orthorhombic GeTiO<sub>4</sub> (Pmmm, orthorhombic) by PBEsol -> bulk modulus 226 GPa
B3 magnesium selenide, (110) surface plane, 6.3 Å slab by PBEsol -> ionization potential 5.96 eV
rhombohedral Ag<sub>3</sub>SbSe<sub>3</sub> (R3c, rhombohedral), Cd<sub>Sb</sub> defect, 1/4 substitution by MS2 (remark: doubtful: it includes the strain energy of another functional's geometry) -> substitution energy -0.06 eV
rhombohedral ordered Cd<sub>0.5</sub>Zn<sub>0.5</sub>Te (R3m, rhombohedral), (11-20) surface plane, 6.8 Å slab by PBEsol+D3(BJ) (remark: doubtful: it includes the strain energy of another functional's geometry) -> surface energy 0.49 J/m2
Al<sub>3</sub>BN<sub>4</sub>, two-dimensional crystal by PBEsol -> calculated band gap 3.13 eV
orthorhombic NbTaO<sub>5</sub> (Pmc2<sub>1</sub>, orthorhombic), neutral V<sub>Ta</sub> defect, 28-atom host supercell by RPBE -> net spin moment of the cell 4.995 μB, largest spin moment on one atom 1.154 μB
tetragonal Hg<sub>2</sub>CdMg<sub>2</sub>S<sub>5</sub> (I-4m2, tetragonal), (100) surface plane, 8.2 Å slab by PBE+D3 (remark: doubtful: the cells may differ in a second way, such as a distortion that only some of them made, so their differences needn't come from the stated change) -> electron affinity 4.09 eV
trigonal Sn<sub>2</sub>Ge<sub>3</sub>Si<sub>7</sub> (P3m1, trigonal), Sb<sub>Sn</sub> defect (next to 4 Si), 1/6 substitution by r²SCAN -> lattice constant a 3.999 Å, lattice constant c 19.87 Å, mean distance from the doped site to its 4 nearest neighbours 2.576 Å, change in volume per atom 0.026 %
tetragonal aluminum thiophosphate (I-4, tetragonal), Ge<sub>P</sub> defect, doped with 20% germanium by PBEsol (remark: doubtful: the moment doesn't fit the electron count, so bands are partly filled on this k-mesh) -> net spin moment of the cell 0.675 μB, largest spin moment on one atom 0.048 μB
triclinic KIO3 (P1), Si substituting for I (site 4 of 4), 25% Si by PBE (remark: doubtful) -> mean distance from the doped site to its 3 nearest neighbours 1.583 Å
tetragonal NiFe<sub>2</sub>Ru (P4/mmm, tetragonal), (110) surface plane, 8.4 Å slab by PBE -> magnetic moment 1.66 μB/atom
cubic GaMo<sub>4</sub>S<sub>8</sub> (F-43m, cubic), (001) surface plane, 9.8 Å slab by PBE (remark: doubtful) -> work function 5.06 eV
Sr2NiMoO6 (I4/m) by PBEsol -> largest spin moment on one atom 1.544 μB [experimental value: ordered moment = 1.92 μB (for Ni, 2 K, neutron powder diffraction)]
delafossite CuGaO2 (R-3m), (11-20) surface, 5.9 Å film by r²SCAN+D4 -> electron affinity 3.79 eV
trigonal ordered ZnSe<sub>0.5</sub>Te<sub>0.5</sub> (P3m1, trigonal), Ag<sub>Zn</sub> defect (next to 3 Se and 1 Te), 1/18 substitution by PBEsol -> calculated widest gap near the Fermi level 0.622 eV, calculated gap between filled and empty levels 0.000 eV [experimental value: undoped ZnSe0.5Te0.5 (alloy, F-43m): band gap = 2.12 eV]
WGeSi (I4mm), (110) surface, 6.9 Å film by PBEsol -> density of states within about 0.2 eV of the Fermi level 0.623 states/eV per atom